Crystal; Symmetry; System; Theory; Remark; Result; measured
intermetallic ZrPd6Ga; #38; -; HSE; -; calculated band gap Eg 0.0 eV; -
Ni3Se4 (nickel selenide); #166; -; r2SCAN+rVV10; -; atomic volume 17 Å3/atom; Ni3Se4 (C2/m): volume = 16.79 Å³/atom (diffraction)
intermetallic Ni2AuAgIn4; #10; -; GGA-PBEsol; without LO-TO splitting; maximum zone-center phonon frequency (no LO-TO splitting) 235 cm^-1; -
CsAgAu2Se2 (cesium silver gold selenide); #15; -; r²SCAN; -; E_form -0.6 eV/atom; -
intermetallic Pd8Cu; #139; -; HSE03; -; atomic volume 15 Å3/atom; -
Mg3Cd2HgSe6 (magnesium cadmium mercury selenide); #156; at 4 GPa; GGA-PBEsol; -; directional harmonic mean hole mass ⟨1/mh*⟩⁻¹ 0.320 m_0; -
YInF6 (yttrium indium fluoride); #148; -; GGA-PBEsol; -; atomic volume 19 Å3/atom; -
intermetallic Ca2HfNb3Ir4; #21; at 4 GPa; r²SCAN; -; "unit cell dimension a 6.264 Å; lattice constant b 10.39 Å; lattice parameter c 6.266 Å; calculated density 10.63 g/cm³; average distance from each atom to its closest neighbor 2.714 Å; minimum first-shell coordination distance d_min of Hf 2.627 Å"; -
intermetallic V5MoRu4; #123; -; optPBE-vdW; -; calculated band gap Eg 0.0 eV; -
intermetallic Hf2Fe7; #12; -; PET-OMat-S (machine-learned potential); -; compression modulus 147 GPa; -
intermetallic CeAgCd2; #221; -; SevenNet-0 (machine-learned potential); -; "shear modulus (VRH average) 11.91 GPa; isotropic Young's modulus in the Voigt–Reuss–Hill (VRH) scheme 33.31 GPa; ω_max(Γ) of the simulation cell 132.9 cm^-1; energy difference ΔE with respect to the Fm-3m ordered configuration 16.50 meV atom⁻¹; Poisson's ratio νH in the Hill approximation 0.398"; -
SiCl4; #217; at 1.5 GPa; PBEsol+D3(BJ); -; electron band mass 0.87 m_0; -
LiLu2NbO6 (lithium lutetium niobium oxide); #14; +0.8% biaxial strain in the (010) plane; r2SCAN+SOC; -; "strain energy Es 0.780 meV atom⁻¹; mean biaxial stress (tension positive) 1.332 GPa"; -
orthorhombic CdP2; -; +2% biaxial strain in the (100) plane, other dimensions held; r²SCAN; -; "directional harmonic mean hole mass ⟨1/mh*⟩⁻¹ 0.588 m_0; strain energy Es 7.061 meV atom⁻¹; mean biaxial stress (tension positive) 2.524 GPa"; -
Cd2Zr3O8 (cadmium zirconium oxide); #12; +0.5% biaxial strain in the (010) plane; HSE; -; "calculated Eg (direct) 4.905 eV; strain energy Es 0.385 meV atom⁻¹; mean biaxial stress (tension positive) 1.123 GPa"; -
TaSe2; Fmm2; -2% biaxial strain in the (010) plane; HSEsol+SOC; -; "DOS within ~0.2 eV of EF 0.485 states/eV per atom; mean Fermi speed 3.946 10⁵ m/s"; -
Ba2RuPbS6 (barium ruthenium lead sulfide); #123; -; HSE; -; total magnetic moment per atom 0.3 Bohr magnetons per atom; -
C6H4N2O; #14; -; rVV10; doubtful; directional harmonic mean hole mass ⟨1/mh*⟩⁻¹ 4.830 m_0; -
Lu3ScSb4 (lutetium scandium antimonide); #221; -1.5% uniaxial strain along [111]; GGA-PBEsol; -; atomic volume 26 Å3/atom; -
CdSnTe2 (cadmium tin telluride); #123; on the lattice of PbSnTe2; r²SCAN; -; "average distance from each atom to its closest neighbor 3.228 Å; ⟨d⟩ from the Cd site to its 6 NNs 3.228 Å"; -
C2H6Hg2O6S2; #15; at 6 GPa; HSE06+D3(BJ); -; electron band mass 0.70 m_0; -
CBr4; #15; at 8 GPa; HSE06+D3; -; calculated band gap Eg 3.5 eV; -
C2Cl2FNS; #19; -; HSEsol; -; electron band mass 2.80 m_0; -
ScInPbBr6 (scandium indium lead bromide); #149; -; WC; doubtful; electron band mass 2.38 m_0; -
Cu3Au-type HfIr3; -; -; PET-OMat-S (machine-learned potential); -; atomic volume 16 Å3/atom; volume = 15.23 Å³/atom (diffraction)
Ag2HfSe3; C2/m; -; HSE; -; calculated band gap Eg 1.7 eV; -
ordered Hg0.5Mg0.5Te; #160; -; vdW-DF; without LO-TO splitting; maximum zone-center phonon frequency (no LO-TO splitting) 232 cm^-1; -
ordered Hf0.25Zr0.75S0.25Te1.75; #156; -; HSE12; -; DOS within ~0.4 eV of EF 0.119 states/eV per atom; -
CsIO3; #160; -0.8% biaxial strain in the (0001) plane; PET-OMat-S (machine-learned potential); -; lowest q = 0 optical phonon frequency ν_opt (minus sign if imaginary) 66.68 cm^-1; -
MgZr4N5; I4/m; -; HSE; -; calculated band gap Eg 0.0 eV; -
NaSrRhF6 (sodium strontium rhodium fluoride); #149; +1.6% biaxial strain in the (0001) plane; r²SCAN; -; calculated Eg (direct) 2.673 eV; -
Cd3PbTe4 (cadmium lead telluride); #221; -; MS1; -; atomic volume 29 Å3/atom; -